## monoclinic lithium metaborate
r2SCAN results
unit-cell parameter a: 5.813 Å
b lattice parameter: 4.352 Å
unit cell dimension c: 6.441 Å
angle between the a and c axes: 114.55 degrees
experiment: a = 5.853, b = 4.346 Å (monoclinic, infinite BO2 chains, single crystal, P2_1/c setting, single-crystal XRD, on the paper's own axes)

## B1 barium telluride
rVV10 results
unit-cell parameter a: 7.063 Å
experiment: a = 7 Å (cF8)

## Na2In2GeSe6 in Cc
PBE results
unit-cell parameter a: 12.856 Å
b lattice parameter: 8.407 Å
unit cell dimension c: 13.097 Å
angle between the a and c axes: 108.52 degrees

## wurtz-kesterite Li2ZnSnSe4
PBE0 results
unit-cell parameter a: 6.736 Å
b lattice parameter: 7.076 Å
unit cell dimension c: 10.743 Å
angle between the a and c axes: 128.80 degrees
experiment: a = 6.685, b = 7.03 Å (single crystal, 296 K, single-crystal X-ray diffraction, on the paper's own axes)

## B2 zirconium cobalt in Pm-3m
rev-vdW-DF2 results
unit-cell parameter a: 3.163 Å
experiment: a = 3.196 Å (X-ray diffraction)

## terbium tetraboride (TbB4) in P4/mbm
BLYP results
unit-cell parameter a: 7.165 Å
unit cell dimension c: 4.076 Å
experiment: a = 7.122, c = 4.032 Å (UB4 type)

## InAlP2 in I-42d
SCAN results
unit-cell parameter a: 5.675 Å
unit cell dimension c: 11.302 Å

## MgNi3C in Pm-3m
optB86b-vdW results
unit-cell parameter a: 3.798 Å
experiment: a = 3.811 Å (295 K, time-of-flight neutron powder diffraction)

## YbAgGe in P-62m
r2SCAN+rVV10 results
unit-cell parameter a: 7.060 Å
unit cell dimension c: 4.220 Å
experiment: a = 7.052, c = 4.139 Å (diffraction)

## sodium lutetium sulfide (NaLuS2) in R-3m
revPBE results
unit-cell parameter a: 3.942 Å
unit cell dimension c: 20.336 Å
experiment: a = 3.891, c = 19.85 Å (300 K, diffraction)

## barium nickel tungstate (Ba2NiWO6) in Fm-3m
RPBE results
unit-cell parameter a: 8.221 Å
experiment: a = 8.075 Å (polycrystal, powder X-ray diffraction)

## CeB4 in P4/mbm
BEEF-vdW results
unit-cell parameter a: 7.192 Å
unit cell dimension c: 4.093 Å
experiment: a = 7.205, c = 4.09 Å (UB4 type, X-ray diffraction)

## magnetite (Fe3O4) in Fd-3m
HSE06 results
unit-cell parameter a: 8.414 Å
experiment: a = 8.391 Å (magnetite)

## chalcopyrite CuGaSe2 in I-42d
vdW-DF2 results
unit-cell parameter a: 5.869 Å
unit cell dimension c: 11.643 Å
experiment: a = 5.619, c = 11.026 Å (293 K, diffraction)

## Nb3Ir in Pm-3n
RPBE results
unit-cell parameter a: 5.189 Å
experiment: a = 5.136 Å (Cr3Si type (A15))

## LaPt in Cmcm
r2SCAN+D4 results
unit-cell parameter a: 3.972 Å
b lattice parameter: 11.135 Å
unit cell dimension c: 4.531 Å
experiment: a = 3.974, b = 11.037, c = 4.558 Å (on the paper's own axes)